CuNi2In (#119) by SevenNet-l3i5 (machine-learned potential) => minimum optical phonon frequency ω_min at the Γ point (imaginary modes negative) 106.8 cm^-1
trigonal silver fulminate (AgNCO) (#148) by OFR2 (remark: doubtful: it includes the strain energy of another functional's geometry) => formation energy from the elements 0.3 eV per atom
Pb4CdS3Se2 (#139), +1.2% [001] uniaxial strain by DFT (PBEsol) => total energy per atom referenced to zero strain 1.271 meV atom⁻¹, σ (uniaxial, tension positive) 1.340 GPa
LuCoGe3 (#107) by SevenNet-l3i5 (machine-learned potential) => formation energy from the elements -0.5 eV per atom
C8H14O6Se2 (P-1) by r2SCAN+D3(BJ) => formation energy from the elements -0.5 eV per atom
Ga6AlN2As5 (#8) by hybrid DFT (HSE06) => calculated direct gap Eg,dir 0.886 eV
WCu5 (#38), (100) biaxial strain, ε = -1.5% by DFT (PBEsol) => density of electronic states g(E) within roughly 0.2 eV on either side of the Fermi level 0.543 states/eV per atom, total energy per atom referenced to zero strain 6.752 meV atom⁻¹, direction-averaged in-plane stress σip (positive for tension) -5.866 GPa
Hf2Sn3Te10 (#12) by rev-vdW-DF2 => density of electronic states g(E) within roughly 0.4 eV on either side of the Fermi level 0.583 states/eV per atom
Na5NpO6 (#12), (100) in-plane biaxial strain of +2.25%, no out-of-plane cell relaxation by DFT (PBEsol) (remark: without LO-TO splitting) => highest Γ-point phonon frequency 666 cm^-1
Cs2La2TeSe3 (#156), (11-20) biaxial strain, ε = +3% by DFT (r2SCAN) => mh* (harmonic average over directions) 0.754 m0, total energy per atom referenced to zero strain 12.13 meV atom⁻¹, direction-averaged in-plane stress σip (positive for tension) 1.688 GPa
ZnSnP14 (#62), +1.5% [010] uniaxial strain by DFT (PBEsol) => calculated direct gap Eg,dir 0.973 eV [experiment: unstrained ZnSnP14 (Pnma): band gap 1.6 eV]
SrPdSb3 (#107) by DFT (PBEsol) => formation energy from the elements -0.5 eV per atom
InPd6Te (#123), -1% [110] uniaxial strain by hybrid DFT (HSE06) => density of electronic states g(E) within roughly 0.2 eV on either side of the Fermi level 0.310 states/eV per atom, total energy per atom referenced to zero strain 0.797 meV atom⁻¹, σ (uniaxial, tension positive) -1.512 GPa
MgCd5SeTe5 (#156), at the lattice parameters of MgZn5SeTe5 by WC => calculated bandgap 1.0 eV
C12H16NiO2Te8 (#2) by HSE06+D3(BJ) => formation energy from the elements 0.1 eV per atom
CePdIn2 (#63) by DFT (PBEsol) (remark: doubtful: the average over energy may be far from the value at the Fermi level itself, and can even change the other way) => density of electronic states g(E) within roughly 0.2 eV on either side of the Fermi level 2.944 states/eV per atom